First-principles data

Q: What does PBE+D3(BJ) give for rhombohedral Sb2Te3 (space group R-3m, rhombohedral)?
A: The cell volume per atom is 31.5 Å^3/atom.
Experimentally, Sb2Te3 (R-3m) has a volume of 31.24 Å³/atom (diffraction).

Task: estimate the PBE result for tetragonal In5N2Sb3 (space group I-4m2, tetragonal).
Answer: cell volume per atom 26.9 Å^3/atom

Task: estimate the PBE result for KLiNb2O6 (space group R3m) (-0.8% biaxial strain in the (0001) plane).
Answer: cell volume per atom 16.9 Å^3/atom

Task: estimate the SevenNet-0 (machine-learned potential) result for W3MoO12 (space group P4mm) (at 4 GPa).
Answer: cell volume per atom 14.2 Å^3/atom

Q: What does rev-vdW-DF2 give for orthorhombic TaNb2C3 (space group Immm, orthorhombic) (uniaxially strained by -0.75% along [001])?
A: The cell volume per atom is 11.2 Å^3/atom.

Task: estimate the r2SCAN result for rock-salt LaSe (space group Fm-3m).
Answer: cell volume per atom 28.4 Å^3/atom
Experimentally, it has a volume of 27.82 Å³/atom (diffraction).

Q: What does optB88-vdW give for NaF (space group F-43m)?
A: The cell volume per atom is 16.9 Å^3/atom.
Measurements on NaF (Fm-3m) find a volume of 12.49 Å³/atom (341 K, diffraction).

Task: estimate the vdW-DF-C09 result for NaCl.
Answer: cell volume per atom 22.1 Å^3/atom
Experimentally, NaCl (Fm-3m) has a volume of 22.43 Å³/atom (298 K, diffraction).

Task: estimate the PET-MAD-S 1.6 (machine-learned potential) result for In4Ga2As3Sb3 (space group P3m1).
Answer: cell volume per atom 29.7 Å^3/atom

Q: What does PBE+D3(BJ) give for trigonal ordered Mg0.5Zn0.5Te (space group P3m1, trigonal) ((0001) in-plane biaxial strain of +2%)?
A: The cell volume per atom is 31.2 Å^3/atom.

Q: What does r2SCAN give for Pt?
A: The cell volume per atom is 15.3 Å^3/atom.
In the lab, Pt (Fm-3m) shows a volume of 15.09 Å³/atom (diffraction).

Q: What does GFN1-xTB (tight binding) give for rhombohedral CoNiSi4 (space group R-3m, rhombohedral) ((0001) in-plane biaxial strain of +1%)?
A: The cell volume per atom is 14.3 Å^3/atom.